r²SCAN+rVV10 predicts that SnSe2 (I-42d) has a rms displacement along one axis at 298 K (Sn) of 0.124 Å and a rms displacement along one axis at 298 K (Se) of 0.146 Å.
r²SCAN predicts that calcium copper zinc antimonide (Ca$_{3}$Cu$_{2}$Zn$_{2}$Sb$_{4}$) (P$\bar{3}$m1) has a universal anisotropy index of 2.0.
r²SCAN+U predicts that strontium nickel vanadium oxide (SrNi$_{2}$V$_{2}$O$_{8}$) (R$\bar{3}$) (at 300 K) has a lattice thermal conductivity in 100 nm grains of 1.8 W/(m K), a lattice thermal diffusivity of 0.76 mm²/s and a heat capacity weighted anharmonic linewidth percent of frequency of 3.5.
r²SCAN with HSE06 band edges gives Ti on the Sr site in tausonite (SrTiO$_{3}$) (remark: further charges may be stable; The perfect crystal gains by a distortion that a defect or a carrier set off in another calculation, so it is probably unstable at 0 K, and these numbers are for the undistorted form) a transition level below conduction band (+2/+1) of 0.62 eV.
r²SCAN+rVV10 predicts that tetragonal TaP (001)/cubic ScN (100) (remark: this method failed a lab check: work of separation) has a work of separation of 2.95 J/m².
GW (G0W0 from r²SCAN) predicts that barium lanthanum silver sulfide (Ba$_{2}$LaAg$_{5}$S$_{6}$) (C2/m) has a calculated band gap of 2.67 eV.
HSEsol predicts that rhombohedral Bi$_{2}$Se$_{3}$ has a lattice constant a of 4.111 Å and a lattice constant c of 29.279 Å. As measured, it has a = 4.14 Å.
r²SCAN+rVV10 gives BaOs2F12 (P-1) a quadrupole coupling size (Os) of 54.8 MHz and a highest NQR line (Os) of 29.3 MHz.
r²SCAN gives cesium lead tantalum chloride (CsPbTa$_{6}$Cl$_{18}$) (P$\bar{3}$1c) a volume of 25.5 Å³ per atom. In experiments on it, the volume is 24.67 Å³/atom (diffraction).
r²SCAN predicts that the Sc-Ir-Zn compound Sc$_{2}$Ir$_{2}$Zn (C2/c) has a field gradient Vzz (Ir) of -39.0 ×10²¹ V/m² and a field gradient's asymmetry (Ir) of 0.46.
r²SCAN predicts that barium rhodium iridium oxide (Ba$_{4}$RhIr$_{2}$O$_{10}$) (Cmc2$_{1}$) has a net spin moment (with spin-orbit coupling) of 0.22 μB per formula unit.
HSE06 gives Cu on the Sn site in stannite Cu$_{2}$CdSnSe$_{4}$ (I$\bar{4}$2m) a transition level above valence band (-1/-2) of 0.55 eV and a transition level below conduction band (-1/-2) of 0.06 eV.